Computed values

rhombohedral BiSCl in R-3m | r2SCAN+rVV10 | formation energy -0.74 eV per atom [lab value: BiSCl (Pnma): formation enthalpy = -208 kJ/mol, or -0.717 eV per atom (give or take 0.023, at 298 K, from decomposition pressures)]
rhombohedral RbTl(BF4)2 in R-3m | r2SCAN meta-GGA | calculated least direct gap 6.89 eV
hexagonal BAs in P63mc | r2SCAN meta-GGA | density 5.21 g/cm³ | energy above competing phases 22 meV/atom | cohesive energy 4.63 eV/atom [lab value: BAs (zincblende, F-43m): density = 5.22 g/cm³ (300 K)]
orthorhombic SrSnWO5 in Pnma | r2SCAN meta-GGA | calculated band gap 1.28 eV
chalcopyrite ZnSiAs2 | HSE06+D3 | volume 20.8 Å³ per atom
tetragonal Fe2Ni5Si in P4/mmm | r2SCAN meta-GGA | volume 10.8 Å³ per atom
Ir3Pd/Ir(111) under −2% strain at 75 °C and 10000 Pa | Our DFT code (PBE) | lowest exchange energy with the second layer 0.35 eV | barrier of O + H 1.21 eV | barrier of OH + H 0.53 eV | log10 of the cleaning time in seconds 3.88
monoclinic PdAu2TiO6 in C2/m | rev-vdW-DF2 | formation energy -1.12 eV per atom
Au solute in Ag at T = 540 °C | DFT (PBEsol) | solute-vacancy binding energy 0.0191 eV | exchange barrier 0.832 eV | solute's relaxation volume 0.232 Å³
Ti2SnC MAX phase(0001) surface in P63/mmc | PET-MAD | energy of H2's fragments side by side by a learned potential, which relaxed the structures -3.13 eV
trigonal CsPd3Pb2 in P-3m1 | r2SCAN+rVV10 | net magnetic moment 0.00 μB per atom
trigonal LiTiON(0001) surface in P-3m1 | band alignment in G0W0 (on r2SCAN's bands) | ionisation energy by G0W0 7.74 eV | electron affinity by G0W0 at the most stable face 4.63 eV
Ca2SiS4 in Pnma | r2SCAN meta-GGA | density 2.27 g/cm³ | energy above competing phases -40 meV/atom | cohesive energy 4.72 eV/atom
junction formed from 10 nm of Si containing 4×10²⁰ P atoms/cm³ over 1×10¹⁸ B atoms/cm³ by a drive-in of 50 s at 1000 °C with the interstitial density multiplied by 0.4 | VASP (LDA) | sheet resistance 300 Ω/sq | active dopant at the surface 17.3 10¹⁹ cm⁻³
orthorhombic KNa2AuO2 in Pnnm | r2SCAN meta-GGA | net magnetic moment 0.00 μB per atom
hexagonal RbMgCl3 in P63/mmc | r2SCAN+U, scaled to measurement | energy of Mn²⁺'s emission from r2SCAN+U 1.81 eV
braunite (Mn7SiO12), neutral O vacancy defect (Vac(O)), O-rich regime | r2SCAN+U | formation energy 3.28 eV
Cd in Ga30In6N36 | HSE06 configuration-coordinate curves (equal parabolas), with PBE+U band edges corrected to HSE06 | barrier to hole capture 0.0665 eV
trigonal Ni31Ge6Si6 in P321 | r2SCAN meta-GGA | formation energy -0.35 eV per atom
tetragonal BaSnF4 in P4/nmm | r2SCAN+rVV10 | density 5.49 g/cm³ | cohesive energy 4.93 eV/atom [lab value: density = 5.15 g/cm³ (tetragonal, X-ray density)]
rhombohedral Cu2ZrBr6 in R-3 | HSE06 hybrid DFT | calculated least direct gap 2.79 eV
rhombohedral Ga2Al3Ge3Te4 in R-3m | r2SCAN+rVV10 | volume 27.8 Å³ per atom
cubic BaCuSi(110) surface in P213 | r2SCAN meta-GGA | surface energy 0.72 J/m²
MoSe2:Nb (N_Nb = 10^20.7 cm⁻³, T_growth = 1100 °C, anion share = 0.6) | VASP (PBEsol with hybrid band edges) (remark: an upper limit) | log10 of the compensating charge per cm³ 12
monoclinic SnTeO5 in P21/c | HSE06 hybrid DFT | calculated band gap 2.31 eV
monoclinic ordered CsPt2Cd0.75Zn0.25(100) surface in P2/m | DFT (PBE) | surface energy 0.28 J/m²
CsNi2Sb2 in I4/mmm | r2SCAN meta-GGA | volume 27.4 Å³ per atom
PbCl2-type BaBrCl in Pnma | r2SCAN+U, at the ground state's structure | estimated depth of Eu²⁺'s 5d level below the conduction band 0.56 eV
orthorhombic AcGaSi(101) surface in Cmcm | r2SCAN meta-GGA | surface energy 0.80 J/m²
YZn (B2) at Zn richness 1 | VASP (PBEsol) | share of {100} facets 13.2 % | mean work function 3.50 eV | mean surface stress 0.717 N/m
monoclinic In4Si3O8 in C2 | HSE06 hybrid DFT | calculated band gap 0.44 eV
monoclinic Cs3NbO4 in P21/m | r2SCAN meta-GGA | volume 25.2 Å³ per atom